First-principles data

rev-vdW-DF2 gives rhombohedral SSb2Te2 (space group R3m, no. 160) a bulk modulus B of 44 GPa. PBEsol gives cubic LiZn (space group Pm-3m, no. 221) (remark: doubtful) a cell volume per atom of 14.1 Å³/atom. Experiment gives LiZn (Fd-3m) a volume of 15.14 Å³/atom (diffraction). PBEsol gives monoclinic PbS2Zn (space group Cm, no. 8) (ε_biax = -0.75% in the (010) plane) a distance from Zn to its farthest first-shell neighbor of 2.267 angstrom and a lattice strain Δd/d_0 of the (010) planes of 0.282 %. PBE+D3 gives trigonal ordered ZnS0.5Se0.25Te0.25 (space group P3m1, no. 156) a harmonic mean of the directional hole effective masses of 0.301 mₑ. LDA gives marcasite-type nickel diantimonide ((010) plane strained biaxially by -1.5%, remaining dimensions unchanged) a DOS within ~0.2 eV of E_F of 0.398 states/eV per atom, an E(ε) − E(0) of 7.256 meV per atom and an avg. in-plane stress (+ = tension) of -3.980 GPa. PBE+D3(BJ) gives WMoSe4 (space group P-6m2) (+2% biaxial strain in the (0001) plane, other dimensions held) a harmonic mean of the directional hole effective masses of 0.798 mₑ, an E(ε) − E(0) of 10.66 meV per atom and an avg. in-plane stress (+ = tension) of 4.268 GPa. LDA gives rock-salt barium oxide a ΔH_f of -2.83 eV/atom. As measured, it has a formation enthalpy of -553.5 kJ/mol. r2SCAN gives trigonal magnesium tin nitride (space group P3m1, no. 156) a bulk modulus B of 127 GPa. Stillinger-Weber (force field) gives trigonal ordered Hg0.25Zn0.75S0.5Te0.5 (space group P3m1, no. 156) (ε_biax = -1.5% in the (0001) plane) a cell volume per atom of 24.8 Å³/atom. SCAN gives cubic BaSb2 (space group Pa-3, no. 205) a calculated energy band gap of 0.00 eV. PBEsol gives orthorhombic HfO8Ti2W (space group Cmmm, no. 65) (-3% uniaxial deformation along [100]) (remark: doubtful) an E(ε) − E(0) of 15.09 meV per atom and a longitudinal stress in uniaxial tension (+) or compression (−) of -14.78 GPa. MACE-MPA-0 (machine-learned potential) gives trigonal Si5Sn (space group P-3m1, no. 164) a cell volume per atom of 22.8 Å³/atom. PET-OMat-S (machine-learned potential) predicts that tetragonal BrInPSc (space group P4mm, no. 99) (remark: doubtful: it includes the strain energy of another functional's geometry) has a ΔH_f of -0.77 eV/atom. PBE0@PBE gives rhombohedral perovskite AlBiO3 (ε_biax = -1% in the (0001) plane) a calculated energy band gap of 4.86 eV. SevenNet-l3i5 (machine-learned potential) predicts that GdInGa2O6 (space group Cm) has a bulk modulus B of 106 GPa. LDA predicts that monoclinic AsSSe2Tl3 (space group Cm, no. 8) (ε_biax = +2.25% in the (001) plane) (remark: doubtful: the gap is so narrow that the bands may be inverted) has a harmonic mean of the directional hole effective masses of 0.270 mₑ. PET-MAD-S 1.6 (machine-learned potential) gives tetragonal LiRbS (space group P4/nmm, no. 129) a cell volume per atom of 23.5 Å³/atom. Experiment gives it a volume of 23.67 Å³/atom (diffraction). GFN1-xTB (tight binding) gives monoclinic ordered Si0.5Ge0.5 (space group Cm, no. 8) (+3% uniaxial deformation along [100]) an E(ε) − E(0) of 6.061 meV per atom and a longitudinal stress in uniaxial tension (+) or compression (−) of 2.789 GPa. CHGNet 0.3.0 (machine-learned potential) gives a sheet of TaVNb2S8 (+2.4% biaxial strain in its plane) an E(ε) − E(0) of 6.492 meV per atom and a mean in-plane 2D stress (positive = tensile) of 1.323 N/m. LDA gives epsilon-dititanium nitride (+3% uniaxial deformation along [100]) a cell volume per atom of 11.9 Å³/atom. In the lab, unstrained Ti2N (P42/mnm) shows a volume of 12.37 Å³/atom (diffraction). r2SCAN predicts that orthorhombic HfLaNO2 (space group Pmma, no. 51) has a density of 8.623 g/cm³, a mean NN distance of 2.149 angstrom, a lattice parameter along the a axis of 5.924 angstrom, a lattice parameter b of 3.973 angstrom, a c-axis lattice parameter of 5.947 angstrom and an average nearest-neighbor distance at the 6-coordinate Hf site of 2.077 angstrom. PBEsol predicts that trigonal CrMoN2 (space group P3m1, no. 156) has a net spin moment of 0.37 μ_B/atom. r2SCAN gives tetragonal NbO4V (space group I4_1md, no. 109) a calculated energy band gap of 0.16 eV. HSE06@PBE gives Hf2ZrS6 (space group C2/m) (+1% biaxial strain in the (001) plane) a calculated energy band gap of 1.74 eV.